[MACE-MPA-0 (machine-learned potential)] Cu4SiGeSe6 in Cm: V/N = 21.8 Å³ per atom
[PET-OMat-S (machine-learned potential)] triclinic Ba1 La4 N4 Se4 Sr3 in P1: V/N = 28.4 Å³ per atom
[r²SCAN+rVV10] Ag2HfCl6 in P-31m: V/N = 25.1 Å³ per atom
[GGA-PBEsol] monoclinic Au1 Pd8 in C2/m: V/N = 14.8 Å³ per atom
[GGA-PBEsol] orthorhombic Cu3 Ir4 Pd1 in C222: V/N = 13.2 Å³ per atom
[r2SCAN meta-GGA] La3YSb3Bi in Immm: V/N = 34.4 Å³ per atom
[GGA-PBEsol] orthorhombic Ir1 Ni1 Pd4 in Amm2: V/N = 13.9 Å³ per atom
[GGA-PBEsol] tetragonal Bi1 Ti3 in I4/mcm: V/N = 18.6 Å³ per atom
[PET-OMAD-S (machine-learned potential)] orthorhombic Ag3 Al3 Mo1 Ti1 in Pmmm: V/N = 15.9 Å³ per atom
[PET-OMat-S (machine-learned potential)] Ag2PbMnCl6 in R-3: V/N = 26.7 Å³ per atom
[GGA-PBEsol] tetragonal Ga1 Nb1 Zr1 in P4/nmm: V/N = 18.4 Å³ per atom
[HSE03] triclinic Al3 Rh1 Ti4 in P1: V/N = 15.8 Å³ per atom
[GGA-PBEsol] orthorhombic Au1 Cs3 Ge4 in Pmmn: V/N = 35.1 Å³ per atom [measured: volume = 35.69 Å³/atom (diffraction)]
[GGA-PBEsol] monoclinic Cl2 F4 Mo1 Na2 in C2/m: V/N = 18.7 Å³ per atom
[r²SCAN+rVV10] Zr2Si in I4/mmm: V/N = 19.4 Å³ per atom [measured: Zr2Si (I4/mcm): volume = 19.29 Å³/atom (diffraction)]
[PET-MAD-S 1.6 (machine-learned potential)] tetragonal Ge3 Nb1 Ti4 in I4/mcm: V/N = 16.2 Å³ per atom
[GGA-PBEsol] trigonal Mo1 N2 Nb1 in P-31m: V/N = 10.2 Å³ per atom
[GGA-PBEsol] TaMo5Mn2Ru4 in I4mm: V/N = 14.1 Å³ per atom
[EAM (force field)] tetragonal Fe3 Ni1 Pt2 in P4/mmm: V/N = 12.2 Å³ per atom
[GGA-PBEsol] Y3Cu2Al in P4/mmm: V/N = 21.0 Å³ per atom
[r2SCAN meta-GGA] Po2S3O in Pn-3m: V/N = 21.9 Å³ per atom
[HSE06 hybrid DFT] orthorhombic La1 Mg2 Pt1 in Cmcm: V/N = 23.5 Å³ per atom
[r2SCAN meta-GGA] Ta5W4Al in P4/mmm: V/N = 16.8 Å³ per atom
[MACE-MPA-0 (machine-learned potential)] trigonal Bi2 Ca1 O6 in P-31m: V/N = 15.4 Å³ per atom